DFT-r2SCAN predicts that Al2BP2As in P3m1 (-1.5% biaxial strain in the (10-10) plane) has an atomic volume of 17.9 Å^3/atom. DFT-r2SCAN predicts that CdZn4Se4Te in R3m, rhombohedral (at 1 GPa) has an atomic volume of 24.6 Å^3/atom. N12 gives Pb3Sn3S4Se2 in P3m1 (+1% uniaxial strain along [0001]) an atomic volume of 26.3 Å^3/atom. DFT-PBEsol predicts that Zr3Ru2NiGa3 in P-62m, hexagonal has an atomic volume of 16.1 Å^3/atom. DFT-PBEsol predicts that AlB2N3 in P-4m2, tetragonal (at 1.5 GPa) has an atomic volume of 7.2 Å^3/atom. DFT-r2SCAN gives BaPt2Zn2 in I4/mmm, tetragonal an atomic volume of 20.9 Å^3/atom. optPBE-vdW gives B3PAsSb in Cm, monoclinic an atomic volume of 14.7 Å^3/atom. DFT-r2SCAN predicts that ScGaAl2N4 in Cmmm (-1.2% uniaxial strain along [100]) has an atomic volume of 9.4 Å^3/atom. DFT-r2SCAN predicts that MgScCu2 in P63/mmc, hexagonal has an atomic volume of 16.5 Å^3/atom. DFT-HSE06 predicts that Sc2S in P-3m1, trigonal (+1.2% [1-100] uniaxial strain) has an atomic volume of 20.7 Å^3/atom. DFT-r2SCAN predicts that InAl3N3P in Pm (-1.5% biaxial strain in the (001) plane) has an atomic volume of 13.4 Å^3/atom. MS2 gives Ta2WTi in Fm-3m, cubic an atomic volume of 16.7 Å^3/atom. DFT (LDA) predicts that Al2TeSe4 in I4/m, tetragonal (under biaxial strain of -1% in the (001) plane) has an atomic volume of 23.7 Å^3/atom. HISS+SOC gives Ba2Ca2Ag4AsP3 in Cm an atomic volume of 23.7 Å^3/atom. SevenNet-0+D3(BJ) (machine-learned potential) predicts that Y4O4I3Br in Cm has an atomic volume of 24.7 Å^3/atom. rVV10 gives Lu3ScC2Cl4 in Pm, monoclinic (remark: doubtful: it relaxed to a cell whose proportions differ from the given one's by over 8%) an atomic volume of 19.9 Å^3/atom. DFT-HSE06 gives β1-Cu3Al in Fm-3m, cubic an atomic volume of 12.5 Å^3/atom. DFT-HSE06 predicts that ZrTaNb4N6 in P-6m2, hexagonal has an atomic volume of 10.7 Å^3/atom. HSEsol predicts that W2Nb2Ge3Si5 in P4mm, tetragonal has an atomic volume of 14.2 Å^3/atom. mBEEF predicts that CsInBr2 in R-3m, rhombohedral has an atomic volume of 44.3 Å^3/atom. DFT-HSE06 predicts that RbCdBiBr3Cl3 in P1, triclinic has an atomic volume of 36.8 Å^3/atom. DFT-r2SCAN predicts that Si5C in P3m1, trigonal has an atomic volume of 16.8 Å^3/atom. DFT-r2SCAN predicts that Rh3Ge2 in P-3m1, trigonal has an atomic volume of 15.0 Å^3/atom. PET-OMat-S (machine-learned potential) gives Ga3AlPAs3 in Pmm2, orthorhombic (-1.5% [010] uniaxial strain) an atomic volume of 22.8 Å^3/atom. mBEEF gives Cd2HgSe3 in Imm2, orthorhombic an atomic volume of 29.4 Å^3/atom. DFT-r2SCAN predicts that Hf4Ta2Nb2Si3Ge in C2 has an atomic volume of 17.9 Å^3/atom. r2SCAN+rVV10 predicts that monoclinic WO3 in P21/c (-2% uniaxial strain along [100]) has an atomic volume of 12.6 Å^3/atom. Measurements on unstrained WO3 (P21/c) find a volume of 13.24 Å³/atom (diffraction). Stillinger-Weber (force field) gives Hg3Zn2Te5 in I-4m2 (-1.2% uniaxial strain along [001]) an atomic volume of 31.3 Å^3/atom. DFT-HSE06 predicts that Ba2Cd3AuGe4 in C222 has an atomic volume of 24.4 Å^3/atom. DFT-r2SCAN gives TiO2 in C2/m an atomic volume of 11.7 Å^3/atom. When TiO2 (P42/mnm) is measured, the volume is 10.41 Å³/atom (diffraction). DFT-PBEsol predicts that Ta2Nb2CN in P3m1, trigonal (under biaxial strain of -1% in the (0001) plane) has an atomic volume of 13.3 Å^3/atom. MACE-MPA-0 (machine-learned potential) gives La2Zn2AsSbO2 in P4mm (+1.6% biaxial strain in the (001) plane) an atomic volume of 20.5 Å^3/atom.